DFT results

ZrSiO4 (P-421m)
functional: r2SCAN
calculated bandgap: 3.23 eV
experiment: ZrSiO4 (body-centred tetragonal, I41/amd): band gap = 6.5 eV (approximate experimental value)

GeIn3SbSe7 (P3m1)
functional: rVV10
remark: doubtful: the gap is so narrow that the bands may be crossed or inverted
calculated bandgap: 0.12 eV

HfTiO4 (P21/m), +2.4% uniaxial strain along [010]
functional: PBEsol
calculated bandgap: 2.83 eV
experiment: HfTiO4 (orthorhombic, Pbcn): optical gap = 3.42 eV (nanostructure, nanocrystalline sputtered film, allowed indirect transition, optical transmission)

Li4SrN2 (I41/amd), (001) plane strained biaxially by -1.5%, remaining dimensions unchanged
functional: r2SCAN
calculated bandgap: 1.45 eV

Hf2CN (Pm), +2.4% shear, axes [001] and [100]
functional: r2SCAN
calculated bandgap: 0.00 eV

Zn2SSe (P3m1), at 0.5 GPa
functional: PBEsol
calculated bandgap: 1.49 eV

WMoSe4 (P-3m1), +1.5% (0001) biaxial strain
functional: GFN1-xTB (tight binding)
calculated bandgap: 0.78 eV
experiment: Mo0.5W0.5Se2 (monolayer, P63/mmc): optical gap = 1.65 eV (monolayer, 12 K, photoluminescence)

C15 HfCo2, without spin polarization
functional: PBEsol
calculated bandgap: 0.00 eV

EuCdZnP2 (P3m1), +1.5% (11-20) biaxial strain
functional: PBEsol
calculated bandgap: 0.00 eV

Na2TaNbO6 (R3), +2% (0001) biaxial strain
functional: HSE06@PBE
calculated bandgap: 4.53 eV

Cu2O (Pn-3m)
functional: mBJ
calculated bandgap: 0.82 eV
experiment: band gap = 2.1 eV (298 K)

HfZr3Se8 (P-3m1), -0.8% (0001) biaxial strain
functional: HSE06+D3(BJ)-ATM
remark: doubtful: the step to a band edge, which was taken from another method's bands, may not hold here
calculated bandgap: 0.62 eV

AuInI4 (C2/m), at 3 GPa
functional: revPBE+D3(BJ)
calculated bandgap: 0.00 eV

SiGe (R-3m)
functional: PBEsol+SOC
calculated bandgap: 0.25 eV
experiment: Si0.5Ge0.5 (alloy, amorphous): optical gap = 1.45 eV (film, hydrogenated a-Si,Ge:H, about 50 at.% Ge, glow discharge, Tauc plot)

TiWCu2 (P4/mmm)
functional: PBEsol
calculated bandgap: 0.00 eV

In6PAs5 (P3m1), -1.2% biaxial strain in the (0001) plane
functional: HSE06
calculated bandgap: 0.55 eV